Calculated properties

crystal, symmetry, system, method, remark, result, experimental value
bcc elemental tantalum, -, -, DFT-PBEsol, -, cell volume per atom 17.7 Å^3/atom, volume = 18.01 Å³/atom (diffraction)
tetragonal RuNb4, #139, under an applied pressure of 3 GPa, LAK, -, calculated band gap 0.00 eV, -
rhombohedral ordered Hg0.5Cd0.5O, #160, -, SevenNet-l3i5 (machine-learned potential), without LO-TO splitting, highest Γ-point phonon frequency 407 cm-1, -
tetragonal bismuthyl bromide, #129, -0.75% strain applied along the [100] axis, r2SCAN+D4, -, cell volume per atom 21.0 Å^3/atom, unstrained BiOBr (P4/nmm): volume = 20.64 Å³/atom (diffraction)
trigonal TiTaNb2N4, #156, "+3% biaxial strain in (0001), no Poisson relaxation", PET-MAD-S 1.6 (machine-learned potential), -, strain energy per atom 35.82 meV per atom; mean biaxial stress (tension positive) 17.68 GPa, -
orthorhombic VSi, #65, -, DFT (LDA), -, DOS near EF (about ±0.2 eV) 0.714 states/eV per atom; Fermi velocity averaged over the Fermi surface 4.288 10⁵ m/s, -
tin(II) selenide, -, 2D sheet, DFT-r2SCAN, -, electron affinity 3.25 eV, -
InGaSeTe, Fmmm, +3.6% uniaxial strain along [100], SevenNet-0 (machine-learned potential), -, cell volume per atom 29.9 Å^3/atom, -
HfZrIn6, I4mm, -, DFT-PBEsol, -, cell volume per atom 21.6 Å^3/atom, -
TaAs, P63/mmc, -, DFT-PBE, -, cell volume per atom 17.5 Å^3/atom, -
trigonal InGaNSb, #156, -, DFT-r2SCAN, doubtful: it includes the strain energy of another functional's geometry, ΔEf -0.02 eV per atom, -
cubic double perovskite strontium chromium rhenium oxide, -, -, DFT-PBE, doubtful, ΔEf -2.29 eV per atom, -
TaSi3C2Ge2, Pm, at 20 GPa, DFT-r2SCAN, -, cell volume per atom 12.1 Å^3/atom, -
rhombohedral Cd3Co3B4O12, #146, -, PBE+U, -, ΔEf -2.04 eV per atom, -
orthorhombic FeCoB, #46, +1.5% (001) biaxial strain, DFT-PBEsol, -, unit-cell parameter a 4.210 Å; unit cell dimension b 5.050 Å; c-axis lattice parameter 4.908 Å; calculated density 7.994 g/cm³; average nearest-neighbour interatomic distance 2.114 Å; shortest B nearest-neighbour distance 2.105 Å, -
W3MoO12, I4mm, -, DFT-r2SCAN, doubtful, direction-averaged hole mass mh (harmonic mean) 1.623 m0, -
osbornite (titanium(III) nitride), -, "uniaxial [001] strain of +2%, laterally clamped", r2SCAN+D3(BJ)-ATM, -, lowest q = 0 optical phonon frequency ν_opt (minus sign if imaginary) 471.4 cm-1, -
orthorhombic ordered PbHf0.5Ti0.5O3, #25, +1% (100) biaxial strain, DFT-PBEsol, -, unit-cell parameter a 3.986 Å; unit cell dimension b 8.015 Å; c-axis lattice parameter 4.221 Å; calculated density 9.072 g/cm³; average nearest-neighbour interatomic distance 2.043 Å; shortest Pb nearest-neighbour distance 2.494 Å, -
magnesite (magnesium carbonate), #167, -, DFT-r2SCAN, -, calculated smallest direct gap 6.286 eV, -
W2Nb3, Fmmm, -, DFT-PBEsol, without LO-TO splitting, highest Γ-point phonon frequency 218 cm-1, -
monoclinic ordered HgS0.5Se0.5, #8, at the lattice parameters of Cd2SSe, DFT-PBEsol, -, calculated band gap 0.00 eV, -
Zr3Ag3Cd2, Pmm2, -, DFT-PBEsol, -, calculated density 8.768 g/cm³; average nearest-neighbour interatomic distance 2.901 Å; unit-cell parameter a 4.986 Å; unit cell dimension b 5.867 Å; c-axis lattice parameter 5.323 Å; mean distance d_avg of the 12 nearest atoms from the Cd site 3.017 Å, -
LiPd, P-6m2, -, revPBE, -, ΔEf -0.45 eV per atom, -
rhombohedral LuSc3Ga2Al2O12, #146, +1.2% strain applied along the [0001] axis, SevenNet-0 (machine-learned potential), -, strain energy per atom 0.883 meV per atom; longitudinal stress in uniaxial tension (+) or compression (−) 2.219 GPa, -